{"compound": "tetragonal SrHfO3", "space_group": "I4/mcm", "system": "+1.5% biaxial strain in the (100) plane", "method": "HSE06 hybrid DFT", "calculated direct gap Eg,dir [eV]": 5.537, "lab value": "SrHfO3 (Pnma): band gap 6.1 eV (film, spectroscopic ellipsometry)"}
{"compound": "ScNbO4", "space_group": "No. 12", "method": "HSE06 hybrid DFT", "calculated direct gap Eg,dir [eV]": 5.406, "lab value": "ScNbO4 (P2/c): optical gap 4.8 eV (from a fit with excitons, not a Tauc plot, at room temperature, by diffuse reflectance, on a powder)"}
{"compound": "MgZnO2", "space_group": "No. 141", "system": "external pressure of 2.5 GPa", "method": "GLLB-SC", "calculated direct gap Eg,dir [eV]": 4.988, "lab value": "MgZnO2 (alloy, P63mc): band gap 4.5 eV (film)"}
{"compound": "ZnTe", "space_group": "F-43m", "system": "+2.25% shear strain between [001] and [110]", "method": "HSEsol", "calculated direct gap Eg,dir [eV]": 2.020, "lab value": "unstrained ZnTe (cubic, F-43m): band gap 2.25 eV (300 K)"}